{"formula": "orthorhombic MnNiZn", "sg": "Cmcm", "xc": "r2SCAN", "remark": "the magnetic order is undecided", "largest site-resolved magnetic moment [μ_B]": 3.60, "saturation magnetisation μ_0M_s [T]": 1.25, "absolute DOS spin polarization at EF [%]": 16}
{"formula": "cubic Ti₄Nb₃Al", "sg": "Im-3m", "xc": "r2SCAN", "largest site-resolved magnetic moment [μ_B]": 0.78, "saturation magnetisation μ_0M_s [T]": 0.00, "absolute DOS spin polarization at EF [%]": 0.00, "energy of the lowest non-ferromagnetic order relative to the ferromagnetic state [meV per magnetic atom]": -19}
{"formula": "Hf2V3Si", "sg": "R-3m", "xc": "r2SCAN", "largest site-resolved magnetic moment [μ_B]": 1.29, "saturation magnetisation μ_0M_s [T]": 0.00, "absolute DOS spin polarization at EF [%]": 0.00, "energy of the lowest non-ferromagnetic order relative to the ferromagnetic state [meV per magnetic atom]": -31}
{"formula": "monoclinic CrTaO₄", "sg": "P2/m", "xc": "r2SCAN+U", "remark": "the magnetic order is undecided", "largest site-resolved magnetic moment [μ_B]": 2.46, "saturation magnetisation μ_0M_s [T]": 0.17}
{"formula": "orthorhombic Ni₆CrO₈", "sg": "Immm", "xc": "r2SCAN+U+rVV10", "largest site-resolved magnetic moment [μ_B]": 2.52, "saturation magnetisation μ_0M_s [T]": 0.33, "absolute DOS spin polarization at EF [%]": 100, "energy of the lowest non-ferromagnetic order relative to the ferromagnetic state [meV per magnetic atom]": -74}
{"formula": "V2SiO5", "sg": "Fddd", "xc": "r2SCAN", "largest site-resolved magnetic moment [μ_B]": 1.43, "saturation magnetisation μ_0M_s [T]": 0.00, "energy of the lowest non-ferromagnetic order relative to the ferromagnetic state [meV per magnetic atom]": -73}
{"formula": "monoclinic CuTa₂O₆", "sg": "P2₁/c", "xc": "r2SCAN", "largest site-resolved magnetic moment [μ_B]": 0.70, "saturation magnetisation μ_0M_s [T]": 0.00, "energy of the lowest non-ferromagnetic order relative to the ferromagnetic state [meV per magnetic atom]": -2}
{"formula": "tetragonal Ba₅Nb₃O₁₁", "sg": "P4/mmm", "xc": "r2SCAN", "remark": "the magnetic order is undecided", "largest site-resolved magnetic moment [μ_B]": 0.08, "saturation magnetisation μ_0M_s [T]": 0.01, "absolute DOS spin polarization at EF [%]": 25, "energy of the lowest non-ferromagnetic order relative to the ferromagnetic state [meV per magnetic atom]": 2}
{"formula": "monoclinic Cu₂IrO₅", "sg": "C2/c", "xc": "r2SCAN", "largest site-resolved magnetic moment [μ_B]": 0.67, "saturation magnetisation μ_0M_s [T]": 0.00, "absolute DOS spin polarization at EF [%]": 0.00, "energy of the lowest non-ferromagnetic order relative to the ferromagnetic state [meV per magnetic atom]": -36}
{"formula": "rhombohedral K₃Mn₂O₈", "sg": "R-3m", "xc": "PBEsol", "remark": "the magnetic order is undecided", "largest site-resolved magnetic moment [μ_B]": 0.34, "saturation magnetisation μ_0M_s [T]": 0.06, "absolute DOS spin polarization at EF [%]": 100, "energy of the lowest non-ferromagnetic order relative to the ferromagnetic state [meV per magnetic atom]": 4}
{"formula": "cubic HoLuTcH₆", "sg": "F-43m", "xc": "r2SCAN", "remark": "4f moments left out; the magnetic order is undecided", "largest site-resolved magnetic moment [μ_B]": 0.12, "saturation magnetisation μ_0M_s [T]": 0.09, "absolute DOS spin polarization at EF [%]": 34, "energy of the lowest non-ferromagnetic order relative to the ferromagnetic state [meV per magnetic atom]": 3.5}
{"formula": "tetragonal CeCmO₄", "sg": "P4/mmm", "xc": "r2SCAN", "largest site-resolved magnetic moment [μ_B]": 5.79, "saturation magnetisation μ_0M_s [T]": 0.00, "energy of the lowest non-ferromagnetic order relative to the ferromagnetic state [meV per magnetic atom]": -14}
{"formula": "monoclinic Cu₂TiO₄", "sg": "C2/m", "xc": "r2SCAN", "largest site-resolved magnetic moment [μ_B]": 0.54, "saturation magnetisation μ_0M_s [T]": 0.00, "energy of the lowest non-ferromagnetic order relative to the ferromagnetic state [meV per magnetic atom]": -39}
{"formula": "tetragonal Ca₂Cu₃O₄Cl₂", "sg": "I4/mmm", "xc": "r2SCAN+U", "remark": "the magnetic order is undecided", "largest site-resolved magnetic moment [μ_B]": 0.68, "saturation magnetisation μ_0M_s [T]": 0.07, "energy of the lowest non-ferromagnetic order relative to the ferromagnetic state [meV per magnetic atom]": -119}
{"formula": "BaCuO2", "sg": "Cmcm", "xc": "r2SCANh", "largest site-resolved magnetic moment [μ_B]": 0.60, "saturation magnetisation μ_0M_s [T]": 0.00}
{"formula": "cubic La₄Re₆O₁₉", "sg": "I23", "xc": "r2SCAN", "largest site-resolved magnetic moment [μ_B]": 0.37, "saturation magnetisation μ_0M_s [T]": 0.00, "absolute DOS spin polarization at EF [%]": 0.00, "energy of the lowest non-ferromagnetic order relative to the ferromagnetic state [meV per magnetic atom]": -6}
{"formula": "monoclinic Cr₃Te₄", "xc": "r2SCAN", "largest site-resolved magnetic moment [μ_B]": 3.57, "saturation magnetisation μ_0M_s [T]": 0.66, "absolute DOS spin polarization at EF [%]": 99, "energy of the lowest non-ferromagnetic order relative to the ferromagnetic state [meV per magnetic atom]": 30, "experiment": "ordered moment 2.68 μB (monoclinic, single crystal, for Cr, 3 K, field-dependent magnetization M(H)), saturation moment per atom 0.857 μB (approximate, printed per Cr atom)"}
{"formula": "orthorhombic WFe₂B₂", "sg": "Cmmm", "xc": "r2SCAN", "remark": "the magnetic order is undecided", "largest site-resolved magnetic moment [μ_B]": 1.83, "saturation magnetisation μ_0M_s [T]": 0.91, "absolute DOS spin polarization at EF [%]": 27, "energy of the lowest non-ferromagnetic order relative to the ferromagnetic state [meV per magnetic atom]": 3}
{"formula": "rhombohedral Cr₃TcBe", "sg": "R3m", "xc": "r2SCAN", "largest site-resolved magnetic moment [μ_B]": 2.38, "saturation magnetisation μ_0M_s [T]": 0.00}
{"formula": "tetragonal Fe₂CoNi₅", "sg": "I4/mmm", "xc": "r2SCAN", "largest site-resolved magnetic moment [μ_B]": 3.12, "saturation magnetisation μ_0M_s [T]": 1.53, "absolute DOS spin polarization at EF [%]": 33, "energy of the lowest non-ferromagnetic order relative to the ferromagnetic state [meV per magnetic atom]": 119}
{"formula": "TiVO3", "sg": "R3c", "xc": "r2SCAN+U", "largest site-resolved magnetic moment [μ_B]": 1.96, "saturation magnetisation μ_0M_s [T]": 0.00, "energy of the lowest non-ferromagnetic order relative to the ferromagnetic state [meV per magnetic atom]": -57.9}
{"formula": "orthorhombic Li₃Ti₄O₈", "sg": "Pmm2", "xc": "r2SCAN", "largest site-resolved magnetic moment [μ_B]": 0.32, "saturation magnetisation μ_0M_s [T]": 0.01, "absolute DOS spin polarization at EF [%]": 1, "energy of the lowest non-ferromagnetic order relative to the ferromagnetic state [meV per magnetic atom]": -4}
{"formula": "TaVO4", "sg": "P42", "xc": "r2SCAN+U", "largest site-resolved magnetic moment [μ_B]": 1.52, "saturation magnetisation μ_0M_s [T]": 0.00, "energy of the lowest non-ferromagnetic order relative to the ferromagnetic state [meV per magnetic atom]": -5}
{"formula": "kamiokite (Fe₂Mo₃O₈)", "xc": "r2SCAN", "largest site-resolved magnetic moment [μ_B]": 3.52, "saturation magnetisation μ_0M_s [T]": 0.00, "absolute DOS spin polarization at EF [%]": 0.00, "experiment": "ordered moment 4.61 μB (hexagonal polar, for Fe, 1.7 K, neutron powder diffraction)"}
{"formula": "rhombohedral Ni₂InO₄", "sg": "R-3m", "xc": "HSE06", "remark": "the magnetic order is undecided", "largest site-resolved magnetic moment [μ_B]": 1.71, "saturation magnetisation μ_0M_s [T]": 0.00, "energy of the lowest non-ferromagnetic order relative to the ferromagnetic state [meV per magnetic atom]": -64}
{"formula": "Mg3VO4", "sg": "P2/c", "xc": "r2SCAN+U", "largest site-resolved magnetic moment [μ_B]": 2.20, "saturation magnetisation μ_0M_s [T]": 0.00, "energy of the lowest non-ferromagnetic order relative to the ferromagnetic state [meV per magnetic atom]": -144}
{"formula": "hexagonal Mg₂TaON₂", "sg": "P6₃/mmc", "xc": "r2SCAN", "largest site-resolved magnetic moment [μ_B]": 0.27, "saturation magnetisation μ_0M_s [T]": 0.00, "energy of the lowest non-ferromagnetic order relative to the ferromagnetic state [meV per magnetic atom]": -41}
{"formula": "Fe2CoIr", "sg": "Fm-3m", "xc": "r2SCAN", "largest site-resolved magnetic moment [μ_B]": 3.27, "saturation magnetisation μ_0M_s [T]": 2.12, "absolute DOS spin polarization at EF [%]": 59, "energy of the lowest non-ferromagnetic order relative to the ferromagnetic state [meV per magnetic atom]": 182}
{"formula": "hexagonal TiMnB₄", "sg": "P6/mmm", "xc": "r2SCAN", "largest site-resolved magnetic moment [μ_B]": 2.81, "saturation magnetisation μ_0M_s [T]": 0.00, "absolute DOS spin polarization at EF [%]": 0.00, "energy of the lowest non-ferromagnetic order relative to the ferromagnetic state [meV per magnetic atom]": -13.9}
{"formula": "hexagonal CoS", "sg": "P6₃mc", "xc": "r2SCAN", "largest site-resolved magnetic moment [μ_B]": 2.18, "saturation magnetisation μ_0M_s [T]": 0.00, "energy of the lowest non-ferromagnetic order relative to the ferromagnetic state [meV per magnetic atom]": -196}
{"formula": "L10 CoNi", "xc": "r2SCAN", "largest site-resolved magnetic moment [μ_B]": 2.00, "saturation magnetisation μ_0M_s [T]": 1.42, "absolute DOS spin polarization at EF [%]": 57, "energy of the lowest non-ferromagnetic order relative to the ferromagnetic state [meV per magnetic atom]": 121, "experiment": "CoNi (Fm-3m): ordered moment 1.8 μB (for Co, neutron diffraction), saturation moment per atom 1.2 μB (extrapolated to 0 K and infinite field, magnetic induction)"}
{"formula": "trigonal CuFe₆Ga₂Ge₂Te₆", "sg": "P-3m1", "xc": "r2SCAN", "remark": "the magnetic order is undecided", "largest site-resolved magnetic moment [μ_B]": 2.86, "saturation magnetisation μ_0M_s [T]": 0.46, "absolute DOS spin polarization at EF [%]": 23, "energy of the lowest non-ferromagnetic order relative to the ferromagnetic state [meV per magnetic atom]": 0.0}